WTe2, sheet, +4% uniaxial strain in its plane, at right angles to a shortest lattice vector, other dimensions held by DFT-PBEsol → work function 4.51 eV
monoclinic PbSi5N8 (Pm, #6), at the lattice parameters of GeSi5N8 by DFT-PBE → computed Eg^dir 2.074 eV
tetragonal VFeN2 (P-4m2, #115) by DFT (LDA) → net magnetic moment μ 0.00 Bohr magnetons per atom
WO3 (Pm-3m), -1.6% uniaxial strain along [001] by WC → elastic strain energy 8.014 meV/atom, uniaxial stress (tension positive) -11.87 GPa
orthorhombic ordered W0.5Mo0.5Co (Cmmm, #65), at the lattice parameters of TaMoCo2 by SCAN → density of states N(E) averaged over approximately EF ± 0.2 eV 0.863 states/eV per atom, Fermi velocity averaged over the Fermi surface 3.876 10⁵ m/s, near-EF spin polarization -17.56 %, maximum local spin moment 0.818 μ_B
tetragonal Cs2AgInI6 (P4/mmm, #123) by PET-OMAD-S (machine-learned potential) → C44 6.30 GPa
monoclinic Li4Au3Cu3Ge2 (Cm, #8), biaxially strained by +3.6% in the (010) plane, cell otherwise fixed by DFT-PBE → average distance from each atom to its closest neighbor 2.699 Å, minimum first-shell coordination distance d_min of Ge 2.529 Å, first-shell Ge bond distance (max.) 2.688 Å
monoclinic ordered Sn0.5Si2.5N4 (Pm, #6) by SCAN → hole effective mass mh* harmonically averaged over directions 1.217 m₀
trigonal ordered GaTe0.25Se0.5S0.25 (P3m1, #156) by PET-OMat-S+D3(BJ) (machine-learned potential) → bulk elastic modulus 24 GPa
monoclinic ordered Cd0.5Zn0.5MnSe2 (Pm, #6) by DFT-HSE06 (remark: not the ground state) → net magnetic moment μ 1.25 Bohr magnetons per atom
monoclinic Lu2Pb2O7 (C2/m, #12) by DFT-PBEsol → mean distance d_avg of the 4 nearest atoms from the Pb site 2.074 Å
InGa3P4 (P-4m2) by PET-MAD-S 1.6 (machine-learned potential) → cell volume per atom 21.5 A^3/atom
umangite (Cu3Se2) by PBE+D4 → density of states N(E) averaged over approximately EF ± 0.2 eV 0.837 states/eV per atom
monoclinic CuGaTe2 (C2/m, #12), at the lattice parameters of CuInTe2 by optB88-vdW → density of states N(E) averaged over approximately EF ± 0.2 eV 0.713 states/eV per atom, Fermi velocity averaged over the Fermi surface 5.708 10⁵ m/s
Mg3Cd2O5 (R-3m) by DFT-PBEsol → cell volume per atom 10.8 A^3/atom
1T-TiSe2 (P-3m1, #164), biaxially strained by -1% in the (0001) plane by PBE+D3(BJ) (remark: without LO-TO splitting) → highest optical phonon frequency at Γ 319 1/cm
orthorhombic ZnGeN2 (Pna2_1, #33), uniaxial [010] strain of +3% by CHGNet 0.3.0 (machine-learned potential) → elastic strain energy 4.271 meV/atom, uniaxial stress (tension positive) 3.814 GPa
trigonal Li6In5Sn (P3m1, #156) by SevenNet-0 (machine-learned potential) → cell volume per atom 20.9 A^3/atom
orthorhombic EuCu2Zn3 (Pnma, #62) by PBE+U → net magnetic moment μ 1.22 Bohr magnetons per atom
trigonal SbAuNiSn (P3m1, #156) by PET-OMat-S (machine-learned potential) → E_f -0.21 eV per atom
KScSTe (R3m) by DFT-PBE → E_f -1.47 eV per atom
rhombohedral InGaCuO4 (R3m, #160) by DFT-PBE → cell volume per atom 12.1 A^3/atom
tetragonal LaOCl (P4/nmm) by DFT-PBE → static dielectric constant 17.9; vs experiment: LaOCl (P4/nmm): static permittivity 10.8 (nanostructure, along c)
monoclinic Nb5VN3 (Cm, #8), biaxially strained by +1.5% in the (001) plane by DFT-PBE → first-shell Nb bond distance (max.) 2.222 Å, strain perpendicular to the (001) plane -1.242 %
tetragonal TiCo2Al (P4/mmm, #123) by DFT-r2SCAN → density of states N(E) averaged over approximately EF ± 0.2 eV 0.305 states/eV per atom, Fermi velocity averaged over the Fermi surface 4.386 10⁵ m/s, near-EF spin polarization 94.64 %, maximum local spin moment 0.871 μ_B; vs experiment: TiCo2Al (Fm-3m): ordered moment 0.35 μB (for Co)
rhombohedral MgGeN2 (R3m, #160), biaxially strained by +1.5% in the (0001) plane by DFT-r2SCAN (remark: without LO-TO splitting) → highest optical phonon frequency at Γ 823 1/cm
ZrCrN2 (P4/mmm) by DFT-PBEsol → polycrystalline P-wave velocity 8.186 km s⁻¹, S-wave velocity of the polycrystalline material 4.794 km s⁻¹, Debye temperature from elastic constants 722.1 K
AgCu2Sn (Pm), +3.6% uniaxial strain along [001] by DFT-r2SCAN → cell volume per atom 16.0 A^3/atom
IrCu2 (P-3m1), -1.5% biaxial strain in the (0001) plane by DFT-PBE → strain perpendicular to the (0001) plane 1.122 %
Ge3Si3N8 (R3) by HSE06@PBE → computed Eg^dir 4.822 eV
rhombohedral CuInSe2 (R3m, #160), uniaxially strained by +2% along [11-20], zero transverse strain by DFT-PBEsol → average distance from each atom to its closest neighbor 2.464 Å, minimum first-shell coordination distance d_min of Cu 2.409 Å, first-shell Cu bond distance (max.) 2.493 Å
rhombohedral GaAl2B2N5 (R3m, #160) by PET-OMat-S (machine-learned potential) → lowest optical phonon frequency at Γ (imaginary shown as negative) 116.0 1/cm